First-principles data

## rhombohedral Mg$_4$Au$_3$In (space group R$\bar{3}$m, rhombohedral)
PET-OMAD-S (machine-learned potential) results
minimum optical phonon frequency ω$_{min}$ at the Γ point (imaginary modes negative): 34.34 cm^-1

## orthorhombic CaFeNiSi$_2$ (space group F222, orthorhombic)
SevenNet-0 (machine-learned potential) results
bulk elastic modulus: 104 GPa

## rhombohedral ZnInAsS (space group R3m, rhombohedral), using the CdInAsS cell parameters
B1WC results
calculated smallest valence-to-conduction band gap at the same k-point: 0.592 eV

## tetragonal Zr$_5$Mn$_3$ (space group P4/mmm, tetragonal)
r²SCAN results
optical reflectance for 589 nm light: 54.35 %
optical constant n at 589 nm: 3.972
k at 589 nm: 3.176
optical constant n at 193 nm: 1.026
k at 193 nm: 2.791

## Rh4Sb4SeS3 (space group R3), -1.5% biaxial strain in the (0001) plane
PBEsol results
average volume per atom: 18.1 Å3/atom

## hexagonal Mo$_2$In$_2$C (space group P6$_3$/mmc, hexagonal)
AM05 results
D(E) averaged from about 0.2 eV below to about 0.2 eV above E$_F$: 0.527 states/eV per atom

## monoclinic W$_5$Mo (space group C2/m, monoclinic), +1.2% (100) biaxial strain
r²SCAN results
distance from Mo to its farthest first-shell neighbor: 2.760 angstrom
lattice strain perpendicular to the (100) planes: -0.832 %

## 6H-SiC (space group P63mc), +0.75% shear strain between [1-100] and [11-20]
r²SCAN results
photon energy at which the absorption coefficient reaches 10 μm⁻¹: 5.058 eV
optical reflectance for 589 nm light: 20.44 %
optical constant n at 589 nm: 2.650
k at 589 nm: 0.000
optical constant n at 193 nm: 3.968
k at 193 nm: 1.240
lab value: unstrained SiC (α, 6H, P63mc): refractive index 2.67

## rhombohedral Ti$_3$NiS$_6$ (space group R$\bar{3}$, rhombohedral)
r²SCAN results
lattice parameter along the a axis: 5.884 angstrom
c-axis length: 16.93 angstrom
ρ: 3.874 g/cm3
mean nearest-neighbour distance: 2.388 angstrom
distance from sulfur to the closest atom in its first coordination shell: 2.376 angstrom
distance from S to its farthest first-shell neighbor: 2.455 angstrom
lab value: a = 5.88, c = 16.98 Å (diffraction)

## tetragonal Ba$_2$LiAg$_3$Sn$_4$ (space group P$\bar{4}$m2, tetragonal)
r²SCAN results
average volume per atom: 26.8 Å3/atom

## tetragonal Sr$_4$ZnCdGe$_4$O$_2$S$_{12}$ (space group P$\bar{4}$, tetragonal)
HSE06 results
average volume per atom: 23.8 Å3/atom

## monoclinic Pd$_3$CoPtNi$_5$ (space group Pm, monoclinic)
r²SCAN results
average volume per atom: 12.6 Å3/atom